Computed values

| Compound | Symmetry | Case | Method | Result | measured |
|---|---|---|---|---|---|
| La2Pt | Pnnm | - | DFT-r2SCAN | volume 34 Å³ per atom | - |
| YCuSe2 | Pnma | - | DFT-r2SCAN | modulus of rigidity (G) 25 GPa; E 65 GPa | - |
| La2Zn2O5 | Pnma | (141) face | DFT-r2SCAN | specific surface energy 1.1 J/m2 | - |
| In2Ga4S9 | Cmc21 | - | r2SCAN+rVV10 | bulk modulus K 41 GPa | - |
| zincblende ZnSe | F-43m | neutral Vac_Zn defect | r2SCAN+rVV10 | total magnetic moment change ΔM upon vacancy formation 0.00 Bohr magnetons | - |
| KNaLa2Ag(BO3)3 | Ima2 | - | DFT-r2SCAN | volume 13 Å³ per atom | - |
| Ba2WO5 | Pnma | - | DFT-HSE06 | theoretical E_gap 4.4 eV | band gap = 3.9 eV (powder, UV-vis diffuse reflectance) |
| NiVTcO7 | P-3 | (0001) surface | HSE06, as a correction to r2SCAN+U+rVV10 | E_vac − E_VBM (HSE06) 9.50 eV; E_vac − E_CBM (HSE06, most stable face) 6.24 eV | - |
| Gd2S3-type Sc2O3 | Pnma | - | DFT-r2SCAN | bulk modulus K 182 GPa | Sc2O3 (Ia-3): bulk modulus = 154 GPa |
| Ba12Mg2ZrAs8Se4 | P2 | - | r2SCAN+rVV10 | bulk modulus K 40 GPa | - |
| ZrNb2Bi | P4/nmm | - | DFT-r2SCAN | heat of formation -0.1 eV atom⁻¹ | - |
| MgIn4As4Te | P-3m1 | - | r2SCAN+rVV10 | net spin moment 0.0 Bohr magnetons per atom | - |
| Zr25Pd3Ge12 | P-31m | species: N2 O2 | DFT-r2SCAN | −ΔE_rxn for N2 uptake 7.65 eV per molecule; first-step gravimetric N2 capacity 0.8 %; −ΔE_rxn for O2 uptake 11.09 eV per molecule; first-step gravimetric O2 capacity 0.9 % | - |
| Ta3SiC2 | P63/mmc | (20-21) face | DFT-r2SCAN | specific surface energy 2.0 J/m2 | - |
| LiCuSb2S4 | Pm | (101) face | DFT-r2SCAN | specific surface energy 0.2 J/m2 | - |
| LaF3 | Pnma | (101) face | DFT-r2SCAN | ionization potential 8.9 eV | LaF3 (P-3c1): ionisation energy = 11.7 eV (film, ultraviolet photoemission threshold) |